{"formula": "HfIn6Sc4Ti", "sg": "I4/mmm, tetragonal", "xc": "PBEsol", "remark": "without LO-TO splitting", "highest Γ-point phonon frequency [cm-1]": 250}
{"formula": "C3Lu2N6", "sg": "C2/m, monoclinic", "observed": "C3Lu2N6 (R-3c): highest zone-centre phonon 2080 cm⁻¹ (infrared)", "xc": "SevenNet-0 (machine-learned potential)", "remark": "without LO-TO splitting", "highest Γ-point phonon frequency [cm-1]": 2142}